Calculations on the barium strontium titanium oxide BaSrTi2O6 [Fm-3m] with DFT-r2SCAN yield a lattice constant a of 7.915 Å, a density of 5.582 g/cm³ and a mean distance to the nearest neighbour of 2.143 Å.
With DFT-PBE, we obtain for the lithium silver nitride Li7Ag2N3 [R-3m] a lattice constant a of 6.337 Å, a lattice constant c of 12.24 Å, a density of 3.583 g/cm³, a mean distance to the nearest neighbour of 2.058 Å, a shortest distance from Ag to its first shell of neighbours of 2.097 Å and a longest distance from Ag to its first shell of neighbours of 2.102 Å.
Calculations on the scandium niobium oxide ScNbO4 [P-4m2] (at 4 gigapascals) with DFT-PBE yield a lattice constant a of 3.496 Å, a lattice constant c of 5.194 Å, a density of 5.279 g/cm³, a mean distance to the nearest neighbour of 2.009 Å, a shortest distance from O to its first shell of neighbours of 1.973 Å and a longest distance from O to its first shell of neighbours of 2.046 Å.
With rev-vdW-DF2, we obtain for the tungsten molybdenum telluride WMo3Te8 [Pmm2] a lattice constant a of 3.544 Å, a lattice constant b of 14.16 Å, a lattice constant c of 6.139 Å, a density of 8.041 g/cm³, a mean distance to the nearest neighbour of 2.734 Å and a shortest distance from Te to its first shell of neighbours of 2.733 Å.
Calculations on LaAl3C3 [P63/mmc] (at 9 GPa) with DFT-PBEsol yield a lattice constant a of 3.407 Å, a lattice constant c of 17.53 Å, a density of 4.822 g/cm³, a mean distance to the nearest neighbour of 2.093 Å, a shortest distance from C to its first shell of neighbours of 1.965 Å and a longest distance from C to its first shell of neighbours of 2.072 Å.
Calculations on Si3C2Ge [I-4m2] with DFT-PBEsol yield a lattice constant a of 3.261 Å, a lattice constant c of 14.80 Å, a density of 3.817 g/cm³, a mean distance to the nearest neighbour of 1.989 Å, a shortest distance from Ge to its first shell of neighbours of 2.317 Å and a longest distance from Ge to its first shell of neighbours of 2.317 Å.
With DFT-PBEsol, we obtain for the gallium aluminum antimonide Ga4AlSb5 [I-4] a lattice constant a of 9.682 Å, a lattice constant c of 6.124 Å, a density of 5.291 g/cm³ and a mean distance to the nearest neighbour of 2.649 Å.
With PBE+U, we obtain for MgGd4Ru intermetallic [F-43m] a lattice constant a of 13.92 Å. In the lab, it shows a = 13.814 Å (powder X-ray diffraction).
Calculations on Fe3Co2Ni [P4/mmm] (+3% biaxial strain in the (001) plane) with DFT-PBE yield a lattice constant a of 2.952 Å, a lattice constant c of 8.033 Å, a density of 8.163 g/cm³, a mean distance to the nearest neighbour of 2.475 Å, a shortest distance from Co to its first shell of neighbours of 2.470 Å and a longest distance from Co to its first shell of neighbours of 2.952 Å.
With DFT-PBE, we obtain for ZrNb5 intermetallic [P2/m] (uniaxially strained by +1.5% along [010]) a lattice constant a of 2.927 Å, a lattice constant b of 4.738 Å, a lattice constant c of 8.144 Å, a density of 8.171 g/cm³, a mean distance to the nearest neighbour of 2.823 Å and a shortest distance from Zr to its first shell of neighbours of 2.927 Å.
With DFT-PBE, we obtain for the lithium aluminum tin arsenide LiAlSn2As4 [I-4] (at 3 gigapascals) a lattice constant a of 5.808 Å, a lattice constant c of 11.80 Å, a density of 4.765 g/cm³, a mean distance to the nearest neighbour of 2.475 Å and a mean distance from the As site to its 4 nearest neighbours of 2.532 Å.
With DFT-PBE, we obtain for LaScO3 [P3m1] a lattice constant a of 3.712 Å, a lattice constant c of 5.955 Å, a density of 5.419 g/cm³ and a mean distance to the nearest neighbour of 2.194 Å. Experimentally, LaScO3 (perovskite, Pnma) has a density of 5.786 g/cm³ (from unit-cell volume).
With DFT-PBEsol, we obtain for the strontium yttrium cobalt oxide SrY2CoO5 [Immm] ((001) in-plane biaxial strain of -1.2%) a lattice constant a of 3.580 Å, a lattice constant b of 5.560 Å, a lattice constant c of 11.38 Å, a density of 5.928 g/cm³, a mean distance to the nearest neighbour of 2.161 Å and a shortest distance from O to its first shell of neighbours of 1.790 Å.
Calculations on SnP [I4mm] with DFT-PBE yield a lattice constant a of 3.863 Å, a lattice constant c of 6.067 Å, a density of 5.491 g/cm³, a mean distance to the nearest neighbour of 2.634 Å and a shortest distance from Sn to another atom of 2.634 Å. In the lab, SnP (I4mm) shows a = 3.831, c = 5.963 Å (GeP type, tetragonal, high-pressure phase quenched to ambient, powder X-ray diffraction) and a density of 5.68 g/cm³ (GeP type, tetragonal, high-pressure phase quenched to ambient, powder X-ray diffraction).
With DFT-r2SCAN, we obtain for Ga2AlPAs2 [Cm] a lattice constant a of 13.13 Å, a lattice constant b of 3.959 Å, a lattice constant c of 5.600 Å, a density of 4.380 g/cm³, a mean distance to the nearest neighbour of 2.396 Å and a β of the conventional cell of 115.2 °.
Calculations on In2GaPAs2 [Immm] with DFT-PBEsol yield a lattice constant a of 3.854 Å, a lattice constant b of 5.525 Å, a lattice constant c of 11.63 Å, a density of 6.442 g/cm³, a mean distance to the nearest neighbour of 2.668 Å and a shortest distance from In to its first shell of neighbours of 2.690 Å.
Calculations on the tin molybdenum selenide SnMoSe4 [P-6m2] (at 6 gigapascals) with rev-vdW-DF2 yield a lattice constant a of 3.460 Å, a lattice constant c of 11.94 Å, a density of 7.118 g/cm³ and a mean distance to the nearest neighbour of 2.625 Å.
With DFT-PBEsol, we obtain for wurtzite GaSb (at 2 gigapascals) a lattice constant a of 4.255 Å, a lattice constant c of 7.013 Å, a density of 5.784 g/cm³, a mean distance to the nearest neighbour of 2.611 Å and a shortest distance from Ga to another atom of 2.611 Å. In the lab, GaSb (F-43m) at ambient pressure shows a density of 5.613 g/cm³ (300 K).
Calculations on the tin rhenium selenide SnReSe4 [P3m1] (at 0.5 gigapascals) with rev-vdW-DF2 yield a lattice constant a of 3.683 Å, a lattice constant c of 11.85 Å, a density of 7.407 g/cm³ and a mean distance to the nearest neighbour of 2.628 Å.
With r2SCAN+rVV10, we obtain for GeBiSb3Te7 [P3m1] a lattice constant a of 4.296 Å, a lattice constant c of 24.18 Å, a density of 6.615 g/cm³, a mean distance to the nearest neighbour of 3.021 Å, a shortest distance from Sb to its first shell of neighbours of 3.002 Å and a longest distance from Sb to its first shell of neighbours of 3.183 Å.
With DFT-PBE, we obtain for ErCrPb intermetallic [P-62m] a lattice constant a of 8.024 Å and a lattice constant c of 3.755 Å.
Calculations on the magnesium tin oxide MgSn2O5 [Cmcm] (at 5 gigapascals) with DFT-PBEsol yield a lattice constant a of 3.914 Å, a lattice constant b of 10.27 Å, a lattice constant c of 10.10 Å, a density of 5.593 g/cm³, a mean distance to the nearest neighbour of 2.001 Å and a mean distance from the Sn site to its 6 nearest neighbours of 2.069 Å.
Calculations on α-quartz SiO2 [P3221] (+1% biaxial strain in the (0001) plane) with DFT-PBE yield a lattice constant a of 5.080 Å, a lattice constant c of 5.506 Å, a density of 2.433 g/cm³, a mean distance to the nearest neighbour of 1.626 Å, a shortest distance from Si to its first shell of neighbours of 1.626 Å and a longest distance from Si to its first shell of neighbours of 1.628 Å. Measurements on unstrained SiO2 (α-quartz, P3121) find a = 4.91, c = 5.371 Å (natural mineral, XRD Rietveld) and a density of 2.655 g/cm³.
With DFT-PBE, we obtain for the yttrium cobalt germanide Y4Co7Ge6 [Im-3m] a lattice constant a of 8.127 Å.